DFT results

tetragonal sodium gallium silicide (NaGaSi) [#129] | PET-OMAD-S (machine-learned potential) | lowest optical phonon at the zone centre (negative if imaginary) 88.53 cm⁻¹
tetragonal SiGe7 [#115], -3% uniaxial strain along [110], other dimensions held | SCAN | theoretical smallest direct gap 0.597 eV
rhombohedral BaAu intermetallic [#166] | HSE06 | formation energy -0.62 eV per atom
orthorhombic Ta5Ru intermetallic [#65] | r2SCAN | phonon-limited resistivity at 300 K 14.2 μΩ cm
ZrAg5Ga [P4/mmm] | r2SCAN+SOC | formation energy 0.16 eV per atom
tetragonal TaPd2Ni intermetallic [#123], -3.6% biaxial strain in the (001) plane, other dimensions held | HSE06 | magnetic moment 0.26 μB per atom
La2NiPdMn2Ge4 [C222] | MACE-MPA-0 (machine-learned potential) | formation energy -0.65 eV per atom
orthorhombic magnesium orthogermanate (Mg2GeO4) [#74] | HSE06 | volume 10.3 Å³ per atom; vs observed: Mg2GeO4 (Fd-3m): volume = 10.01 Å³/atom (diffraction)
monoclinic lithium tantalum niobium oxide (LiTaNb2O8) [#8] | optB86b-vdW (remark: doubtful) | hole mass (harmonic mean over directions) 3.780 m_e
cubic VCu3 intermetallic [#221] | PBEsol | bulk modulus 155 GPa
cubic LaYHgZn intermetallic [#216] | mBEEF | formation energy -0.49 eV per atom
YPdGa6 [P4/mmm] | r2SCAN | shear modulus (Hill average) 12.96 GPa | Young's modulus (Hill average) 37.09 GPa | elastic constant C11 97.97 GPa | elastic constant C12 76.45 GPa | elastic constant C13 87.56 GPa | elastic constant C33 118.9 GPa
trigonal scandium indium aluminum nitride (Sc3In2AlN6) [#164] | r2SCAN+rVV10 | electron effective mass 0.61 electron masses
rhombohedral SrPtCuZn intermetallic [#160] | HSE06 | volume 21.9 Å³ per atom
L12 VNi3 [#221] | PBEsol | formation energy -0.18 eV per atom
orthorhombic Sn2Ge3Si3 [#35] | PBEsol | lowest optical phonon at the zone centre (negative if imaginary) 58.61 cm⁻¹
tetragonal Sc2PSe [#123] | RPA@r2SCAN | formation energy -1.73 eV per atom
rhombohedral lithium cadmium nitride (Li4CdN2) [#166] | HSE06 | theoretical smallest direct gap 2.424 eV
tetragonal Al5P4As [#82] | PET-OMat-S (machine-learned potential) | lowest optical phonon at the zone centre (negative if imaginary) 136.9 cm⁻¹ | mean lattice thermal conductivity at 300 K 39.25 W/(m K) | lattice thermal conductivity across the c axis at 300 K 39.60 W/(m K) | lattice thermal conductivity along the c axis at 300 K 38.55 W/(m K) | mean lattice thermal conductivity at 300 K with a single isotope of each element 39.25 W/(m K)
hexagonal Ti2Cu3Ag intermetallic [#187] | HISS | density of states within about 0.4 eV of the Fermi level 0.534 states/eV per atom | highest zone-centre vibration of the computed cell 249.7 cm⁻¹ | energy of mixing from TiCu2 and TiAg2 in the P6/mmm structure 30.42 meV/atom
tetragonal strontium tin nitride (SrSnN) [#129] | TM | formation energy -0.59 eV per atom
Ge2S3Te [Pmn21] | OFR2 | density of states within about 0.4 eV of the Fermi level 0.233 states/eV per atom
B2 CoFe [#221] | HSE06 | volume 11.8 Å³ per atom; vs observed: volume = 11.66 Å³/atom (diffraction)
monoclinic ZnGa2SeS3 [#8] | SCAN+rVV10 (remark: doubtful: it includes the strain energy of another functional's geometry) | energy of mixing from ZnGa2Se4 and ZnGa2S4 in the I-42m structure 5.073 meV/atom